| formula | symmetry | system | theory | remark | result | lab value |
|---|---|---|---|---|---|---|
| transition state for the gas-phase silylation reaction Zn(C2H5)2 + Si2H6 → Zn(C2H5)(SiH3) + SiH3CH2CH3 | - | singlet pathway | ωB97X-D3(BJ) | - | length of the developing silicon–carbon bond 2.28 angstrom; Mayer bond order (MBO) of the Si–C bond being formed 0.47 | - |
| amorphous TiO2 with 4.1 OH per nm² | - | reaction [C6H6N]* + MoCl5 → Cl* + [C6H6N]MoCl4 at a full inhibitor layer of aniline (bound by aniline + OH* → C6H6N* + H2O; 2.7 per nm²), 1.46 nm² cell | optB88-vdW//r²SCAN+rVV10 | not checked against measurements; one patch of a glass that a learned potential made | ΔEr for non-interacting reactants going to non-interacting products -0.52 eV | - |
| gas-phase dissociative ionization e⁻ + SnMe3(SiMe3) → SnMe3 + SiMe3⁺ + 2 e⁻ | - | - | PBE0-D3(BJ)//ωB97X-D3(BJ) | not checked against measurements | thermodynamic threshold (T = 0 K) 9.10 eV | - |
| MoO* → Mo* + O* on Mo(321) | - | - | optB88-vdW//rev-vdW-DF2 | this method puts whole depositions too far uphill | reaction energy E_rxn, non-interacting separate adsorbates 0.19 eV | - |
| Mn at the Σ7 (321)[-111] symmetric tilt grain boundary in fcc Ir | - | substituting for Ir, 1.21 solute atoms per nm² | LDA + Landauer transport | the same calculation in r2SCAN missed its lab check on pure metals' clean boundaries; what a magnetic solute adds depends strongly on the functional; may not be converged | spin-up RA product 1.47 fΩ m²; AR_↓ 1.50 fΩ m² | - |
| bare α-Al2O3(0001) | - | surface Al atom (bonded to 3 O, and to F of the adsorbate; 0.3 Å above the adsorbate-free surface's top heavy atom) beside intact adsorbed MoF6, coverage 0.73 per nm² | r²SCAN ΔSCF on r²SCAN+rVV10 geometries | its lab check passed, but had no case like this; partly dissociated, with a bond stretched by over 18%; at best metastable, as a reacted form is lower; a bond of the surface opens | binding energy offset of the aluminum 2p3/2 photoemission peak from the substrate's own peak -0.04 eV; initial-state term of ΔEB(Al 2p3/2) relative to the substrate line -0.51 eV; final-state component of the Al 2p3/2 CLS (referenced to the substrate line) 0.47 eV | - |
| MFM capacitor at V = 0 (film: Pca21 Hf0.5Zr0.5O2 (001), both electrodes: Mo (110)) | - | 8 cation planes thick, ordered alloy, bcc Mo strained to fit the film, abrupt single-domain model, polarization counted from cubic fluorite, with 1/2 O removed for each outermost cation at its top interface, at the bottom electrode | PBEsol on r²SCAN+rVV10 geometries | the same calculation in r2SCAN+rVV10 missed its lab check; includes any change in the interface's bonding | n-type SBH difference between polarization states (away from minus toward the electrode) 0.13 eV | - |
| gaseous dimethylamine (HNMe2) | - | N atom (bonded to H and 2 C), one molecule in free space | r²SCAN on r²SCAN+rVV10 geometries | - | ground-state Bader charge of N -1.16 e; final-state partial charge on N from Bader analysis, including the charge of the core hole -1.15 e | - |
| near-interfacial oxygen vacancy in the Al2O3/Al0.25Ga0.75N(0001) system | - | a-Al2O3/Al0.25Ga0.75N(0001) Ga-face, interface 1, 3.6 Å into the a-Al2O3, site bonded to 3 Al, EF = E_VBM(Al0.25Ga0.75N), O2 molecule reference | HSE06 | one site in one model; includes a wider rearrangement of the stack; not converged with the cell's size; not checked against measurements | defect formation energy in charge state +1 3.25 eV | - |
| trinickel aluminide (Ni3Al) | Pm-3m, No. 221 | diffusion of interstitial carbon | r²SCAN + harmonic transition-state theory | not checked against measurements; run without spin, though r2SCAN would give the crystal moments | log₁₀[D(100 °C)/(m² s⁻¹)] -43.7; log₁₀[D(400 °C)/(m² s⁻¹)] -26.5; log₁₀[D(800 °C)/(m² s⁻¹)] -18.6; apparent activation energy of the diffusion coefficient at 400 °C 2.85 eV; log₁₀ of the diffusivity prefactor in m²/s at 400 °C -5.2 | - |
| non-crystalline silicon oxycarbide containing 9 atom % C but no H (simulation cell Si42C10O64) | - | reaction Si-O + NH3 → Si-NH2 + H-O of one molecule with one Si-O bond, one site chosen for a low-lying TS, d(Si–O) = 1.67 Å, ∠Si–O–Si = 158°, 4 O on the attacked Si, 2 Si on the leaving O | PBE0-D3(BJ) on r²SCAN+rVV10 geometries | not checked against measurements; the glass is a bond-switching model; other bonds change too | energy of the pre-reaction complex relative to the gas-phase molecule and the bare glass -1.14 eV | - |
| TiCl4 on GaN(0001), top Ga atoms three-quarters NH2-terminated and one-quarter NH3-terminated | - | adsorbed without dissociation, 0.95/nm² | rev-vdW-DF2//r²SCAN+rVV10 | not checked against measurements; the slab has an unscreened polarization field | ΔE_ads (negative means binding) -0.37 eV | - |
| third transition state in the aqueous cleavage of the Ge-H bond of Ge(GeH3)2(OH)-H (a cluster model of germanium) by OH⁻ | - | 3 further explicit waters, etchant at 1 mol/L, associative path; at this point: H transfer | B3LYP-D4/C-PCM | - | Ge–H distance to the leaving group 3.379 angstrom; modulus of the imaginary frequency ωi 1208 cm^-1 | - |
| an isolated pair of neutral H and La atoms | - | lowest electronic state found, relative to the separate atoms | scalar-relativistic r²SCAN | not checked against measurements; r2SCAN's free La atom has a configuration that isn't the lowest in CCSD(T) | two-body interaction energy at 0.45 Å separation 189.3 eV; two-body interaction energy at 0.5 Å separation 145.0 eV; two-body interaction energy at 0.6 Å separation 88.10 eV; two-body interaction energy at 0.7 Å separation 54.42 eV; two-body interaction energy at 0.8 Å separation 33.78 eV; two-body interaction energy at 0.9 Å separation 20.97 eV | - |
| amorphous InGaZnO4 cooled from the melt at 270 K/ps | - | In atom (bonded to 6 O; 3.31 Å from the defect) at interstitial H (charge -1; as H on metal; nearest metals Ga at 1.5 Å, Zn at 2.5 Å, In at 2.6 Å, Zn at 2.9 Å and In at 3.3 Å) | LAK on r²SCAN geometries | such values missed their lab check, which had only other elements; a learned potential made the glass; usually not the lowest form at this charge | ¹¹⁵In NMR quadrupolar coupling parameter C_Q 269 MHz | - |
| bare (001) surface of the monoclinic polymorph of HfO2 | - | ordered monolayer of the thiol C12H26S (R-SH → RS* + H*, R = dodecyl, H* on a surface anion), molecular coverage 2.53 nm⁻², 2 per periodic cell | r²SCAN+rVV10 on rev-vdW-DF2 geometries | not checked against measurements; includes a rearrangement of the surface | grafting energy per molecule from the vapour onto the ungrafted surface (favourable when negative) -2.73 eV | - |
| clean AlN(10-10) | - | surface Al atom (bonded to 3 N; 0.2 Å below the surface's top heavy atom; one of 6 alike) | r²SCAN ΔSCF on r²SCAN+rVV10 geometries | its lab check passed, but had no case like this | binding energy offset of the aluminum 2p3/2 photoemission peak from the substrate's own peak 0.77 eV; initial-state term of ΔEB(Al 2p3/2) relative to the substrate line 0.62 eV; final-state component of the Al 2p3/2 CLS (referenced to the substrate line) 0.15 eV | - |
| cubic yttrium oxide | Ia-3, No. 206 | fluorine at the oxygen position, global-minimum configuration found for each charge state | DD-r²SCAN | not checked against measurements | min eig(Pij), elastic dipole tensor, q = -1, EF − E_VBM = 0 (positive for expansion) 5.0 eV; middle eigenvalue of the elastic dipole tensor, charge state -1, EF at the valence band maximum (positive for lattice expansion) 6.0 eV; maximum eigenvalue of the elastic dipole tensor Pij for q = -1 and EF = E_VBM (positive = expansive) 6.3 eV | - |
| wurtzite AlN with B on 25% of the cation sites, with the dopants confined to every second basal plane | - | stress-free, Al36B12N48 cell, uniform polarization reversal through the layered hexagonal structure | LDA | the same calculation in r2SCAN+rVV10 missed its lab check; real films switch at far lower fields | Ec,int from the path's maximum slope, forward direction 69.1 MV/cm; intrinsic Ec from the steepest slope of the path (backward) 64.9 MV/cm | - |
| L12 NbZn3 | Pm-3m | - | rev-vdW-DF2 | - | atomic volume 15 Å³ per atom | volume = 15.22 Å³/atom (diffraction) |
| cubic boron phosphide | - | arsenic at the boron position, net charge: +1, unpaired electrons: 1 | r²SCAN + T-matrix | not checked against measurements; leaves out scattering by the defect's spin or reorientation | resonant frequency of phonon–defect scattering 4.0 THz | - |
| gas-phase ion-pair formation e⁻ + InMe → In⁺ + CH3⁻ + e⁻ | - | - | r²SCAN-D4//ωB97X-D3(BJ) | not checked against measurements | thermodynamic threshold (T = 0 K) 8.06 eV | - |
| gas-phase dissociative electron attachment e⁻ + InMe(NH3) → In(NH3)⁻ (as loosely held pieces) + CH3 | - | - | CCSD(T)//ωB97X-D3(BJ) | not checked against measurements | thermodynamic threshold (T = 0 K) 2.08 eV | - |
| wurtzite ZnO | P63mc | Si on Zn's site next to a vacancy of Zn, charge +2, spin 1, about Cs symmetry, nucleus: Zn with 4 O at 1.94 to 2.00 Å, 2.0 Å from the atom with the most spin, mean of 2 alike, the higher in isotropic coupling's size of 2 such | HSE06 | - | CQ(⁶⁷Zn) 16.9 MHz; asymmetry parameter η 0.23; atomic spin population (Voronoi partitioning) 0.007 electrons; s contribution to the site's PAW-sphere spin magnetisation -0.005 electrons; p-projected spin magnetization within the atom's PAW sphere -0.006 electrons; d-orbital spin population in the atom's PAW sphere 0.018 electrons | - |
| gaseous SiI(NMe2) | - | name: (dimethylamido)iodosilicon | ωB97X-D3(BJ) | - | distance between the silicon and iodine atoms 2.487 angstrom; distance between the silicon and nitrogen atoms 1.704 angstrom; bond angle ∠(I–Si–N) 103 deg | - |
| yttrium-doped HfO2 in the polar Pca2_1 phase, Y on 12.5% of cation sites with compensating V_O on 3.12% of O sites | - | (111) film, εxx = εyy = +2%, single SQS cell (Hf28Y4O62) | LDA | not checked against measurements; the polar phase is strongly distorted | εr^S (static, mean) 27.2; low-frequency dielectric constant along the growth direction at constant strain 25.4; ⟨ε∞⟩ 4.99; ε11^S (static, a = long axis) 22.6; εb at fixed strain (static) 26.6; clamped static relative permittivity along the polar axis c 32.3 | - |
| surface reaction CH3CH2CH2_ads → CH3CHCH2_ads + H_ads on single-crystal Rh(111) | - | - | optB88-vdW//rev-vdW-DF2 | the same calculation in rev-vdW-DF2 missed its lab check | forward activation barrier from the adsorbed reactant 0.37 eV | - |
| amorphous SiO2 with 4.1 OH/nm² | - | reaction O-[C4H12NSi]* + Zr(NMe2)4 → O-Zr(NMe2)3* + [C4H12NSi]NMe2 (Zr(NMe2)4 = tetrakis(dimethylamido)zirconium) at a full inhibitor layer of bis(dimethylamino)dimethylsilane (bound by SiMe2(NMe2)2 + H* → SiC4H12N* + C2H7N; 2.1 per nm²), less one molecule per cell,, 10 Pa gas pressure, 1.45 nm² cell | transition-state theory on rev-vdW-DF2//r²SCAN+rVV10 | not checked against measurements; one patch of a glass that a learned potential made; the reference layer relaxed to a lower form; the slab has a lower form; with estimated vibrations | base-10 logarithm of the unimolecular rate constant from the adsorbed state in s⁻¹ at 250 °C -4.5 | - |
| initially bare Al(111), after adsorbing 4.8 Br per nm² | - | removal of one surface atom as AlBr2(g), 0.83 nm² cell | r²SCAN+rVV10 | not checked against measurements; a rebuilt layer, which a real surface needn't reach; an upper bound | removal energy at the easiest site found, with any ligands taken from the surface 2.48 eV | - |
| strontium-doped Hf0.75Zr0.25O2 in the polar Pca2_1 phase, Sr on 6.25% of cation sites with compensating V_O on 3.12% of O sites | - | fully relaxed, one Hf23Zr7Sr2O62 special quasirandom structure (SQS), single-domain, x_1 along the long axis and x_3 along P, with P referenced to fluorite | LDA | not checked against measurements | piezoelectric strain constant d33 -3.2 pm/V; piezoelectric strain constant d31 0.0 pm/V; piezoelectric strain constant d32 -3.5 pm/V; piezoelectric strain constant d15 -1.8 pm/V; piezoelectric strain constant d24 6.4 pm/V; clamped-film piezoelectric coefficient d33,f along c -4.38 pm/V | - |
| reaction N2* → 2 N* on Co/Si-terminated CoSi(100) precovered with 9.4 SiCl per nm² | - | slab area 1.17 × 10⁻¹⁴ cm² per cell | rev-vdW-DF2 | not checked against measurements | reaction energy E_rxn, non-interacting separate adsorbates 1.34 eV | - |
| NbN/Al0.75Y0.25N/NbN stack in short circuit ((0001)-oriented wurtzite film, Nb-terminated (111) electrodes) | - | single-domain film of 8 cation layers, zigzag-chain ordering of the minority cation, abrupt interfaces, rocksalt NbN coherently strained to the film | TASK on r²SCAN+rVV10 geometries | not checked against measurements; the electrode is strained by up to 7.4%; an electrode reconstructed | out-of-plane electric field in the film (negative when opposite to the polarization) 1.7 MV/cm | - |